Simulation summary

[HSE] tetragonal LaSF [#129]: computed E_g (direct) = 2.41 eV, computed band gap including spin-orbit coupling = 2.38 eV [experiment: band gap = 2.8 eV (optical absorption edge), optical gap = 3.0 eV (tetragonal, PbFCl type, diffuse reflectance)]
[r²SCAN] orthorhombic Pt3Ge2 [#62] (remark: metallic, and in good metals electrons carry most of the heat): ratio of bulk modulus to shear modulus = 3.31, longitudinal sound velocity = 4.16 km s⁻¹, transverse sound velocity = 1.93 km s⁻¹, average sound speed v_avg = 2.17 km s⁻¹, Debye temperature = 256 K, κ_ph,min = 0.70 W/(m K)
[r²SCAN] monoclinic TlLuC2O6 [#15]: K = 39.7 GPa
[r²SCAN] trigonal LaRb3Sb2O8 [#164]: occupation n_4p per Rb atom = 6.0, VBM-referenced center of mass of the occupied Rb 4p partial DOS = -8.78 eV, occupation n_5d per La atom = 1.2, VBM-referenced center of mass of the occupied La 5d partial DOS = -2.37 eV, occupation n_4f per La atom = 0.2, VBM-referenced center of mass of the occupied La 4f partial DOS = -1.48 eV
[r²SCAN] tetragonal PtY2BaO5 [#127]: m_h* (ab plane) = 3.6 m0, c-axis hole effective mass = 1.8 m0
[r²SCAN] BaSr2Sc2O6 [I4/mmm]: elastic stiffness constant C11 = 152 GPa, elastic stiffness constant C12 = 108 GPa, elastic stiffness constant C13 = 67.0 GPa, elastic stiffness constant C33 = 184 GPa, elastic stiffness constant C44 = 50.0 GPa, elastic stiffness constant C66 = 80.0 GPa
[r²SCAN+U] CoRhTeO6 [P-31c]: average QTAIM atomic volume of Co = 9.4 Å3, average QTAIM atomic volume of Rh = 10.9 Å3, average QTAIM atomic volume of Te = 8.8 Å3, average QTAIM atomic volume of O = 11.7 Å3
[r²SCAN] monoclinic Au4YLa [#12]: C_abs/V of a small sphere in water (400–700 nm) = 20 μm²/μm³, C_abs/V of a small sphere in water (700–1350 nm) = 7.3 μm²/μm³
[r²SCAN] orthorhombic CaNaPO4 [#63]: principal component of the electric field gradient at the sodium site = -1.38 ×10²¹ V/m², EFG asymmetry (Na) = 0.60, unsigned quadrupole coupling constant (QCC) of Na = 3.46 MHz, highest ν_NQR(Na) = 1.83 MHz, principal component of the electric field gradient at the calcium site = -1.98 ×10²¹ V/m², EFG asymmetry (Ca) = 0.76
[r²SCAN] rhombohedral Pt9Y2Sr [#166]: Pt–Pt nearest-neighbor distance = 2.66 Å, minimum yttrium–platinum bond distance d_min = 3.07 Å, minimum strontium–platinum bond distance d_min = 3.13 Å
[HSE] tetragonal In2AuLiSe4 [#121]: computed energy band gap = 1.14 eV
[r²SCAN] tetragonal Sn4Pt3NiLa2 [#115]: optical dielectric constant (real part, 633 nm) = -1.4, imaginary relative permittivity (2nk) at 633 nm = 15